DFT results

Crystal & Symmetry & System & Theory & Remark & Computed band gap [eV] & experiment \\
\hline
ZrS$_2$O$_6$ & P-3m1, trigonal & on the lattice of ZrSe2O6 & r2SCAN+D3(BJ) & - & 3.49 & - \\
CoPd$_3$ & P6$_3$/mmc, hexagonal & +0.75% biaxial strain in the (0001) plane & mBEEF & - & 0.00 & - \\
Mn2Te & Cmcm & - & HSE06 & not the ground state & 0.00 & - \\
orthorhombic Bi2Se3 & Pnma & -0.75% biaxial strain in the (001) plane & M06-HF & - & 5.99 & unstrained Bi2Se3 (tetradymite type, R-3m): band gap 0.28 eV \\
C$_8$H$_6$N$_2$O$_2$S$_4$ & P-1, triclinic & at 4 GPa & rSCAN & - & 0.92 & - \\
Cu$_2$AuS$_2$ & I4/mmm, tetragonal & - & LDA & - & 0.00 & - \\
C$_{22}$H$_{14}$N$_2$ & P2$_1$/c, monoclinic & at 3 GPa & HSE06+D3(BJ) & - & 2.65 & - \\
vacancy-ordered double perovskite PtCs$_2$Cl$_6$ & - & +0.8% uniaxial strain along [110] & GW (G0W0@r2SCAN) & - & 4.56 & unstrained PtCs2Cl6 (Fm-3m): optical gap 2.16 eV (powder) \\
Sr4HgPb2 & R-3m & - & TASK & - & 0.71 & - \\
MnLaNP & P4/nmm, tetragonal & - & PBEsol & - & 0.00 & - \\
Zr$_2$Cu$_4$Te$_5$S & Cm, monoclinic & - & r2SCAN & - & 0.27 & - \\
FeGeO$_2$ & P4/nmm, tetragonal & - & rev-vdW-DF2 & not the ground state & 0.00 & - \\
Ni$_3$Pt$_4$Pd & I4/mmm, tetragonal & - & r2SCAN+rVV10 & - & 0.00 & - \\
C$_{12}$H$_{32}$N$_2$O$_9$ & C2, monoclinic & - & HSE03 & - & 6.37 & - \\
GaInPt & P4/nmm, tetragonal & - & HSE12+SOC & - & 0.00 & - \\
MgGa2SnN4 & Pmm2 & -2.4% uniaxial strain along [010] & DD-RSH-CAM & - & 1.91 & - \\
Ta4Hf5 & P-3m1 & - & HSE12s & - & 0.00 & - \\
Bi$_2$Ag$_3$Na$_3$ & R-3m, rhombohedral & - & evGW@r2SCAN & - & 0.43 & - \\
Cu$_2$SrSiS$_4$ & P-42$_1$m, tetragonal & - & mTASK & - & 0.00 & Cu2SrSiS4 (trigonal): band gap 3.4 eV \\
ZrLiNaF$_6$ & P312, trigonal & - & HSE06 & - & 9.15 & - \\
PdSe$_6$Br$_2$ & P-1, triclinic & - & HSE06 & - & 1.50 & - \\
Si$_2$SSe$_3$ & Cm, monoclinic & - & PBEsol+D3(BJ) & - & 2.10 & - \\
InAuGeSe$_4$ & I-4, tetragonal & on the lattice of AgInGeSe4 & HSE06 & - & 1.39 & - \\
W$_{13}$Ta$_3$ & Amm2, orthorhombic & -1% uniaxial strain along [010] & r2SCAN & - & 0.00 & - \\
BaNiO3 & P63mc & - & mTASK & - & 1.93 & - \\
U$_3$Si & I4/mcm, tetragonal & +3.6% biaxial strain in the (100) plane & HSE06 & - & 0.00 & unstrained U3Si (I4/mcm): band gap 0 eV (metallic, no gap) \\
Al$_5$Ga$_3$P$_7$As & R3m, rhombohedral & +1.5% biaxial strain in the (0001) plane & HSE06 & - & 2.17 & - \\
CoTlF$_6$ & R-3, rhombohedral & - & BEEF-vdW & - & 0.00 & - \\
Al$_2$LuLaO$_6$ & P4/mmm, tetragonal & - & SCAN0 & - & 5.75 & - \\
ZnCo$_3$Ca$_2$ & R-3m, rhombohedral & - & PBEsol+DMFT & - & 0.00 & - \\
NaC9H7O7 & P-1 & -1.5% uniaxial strain along [001], other dimensions held & HSE06 & - & 4.38 & - \\
In$_2$BaO$_4$ & R-3m, rhombohedral & - & DD-r2SCANH & - & 3.10 & In2BaO4 (monoclinic, P21/c): band gap 2.8 eV (powder, diffuse reflectance) \\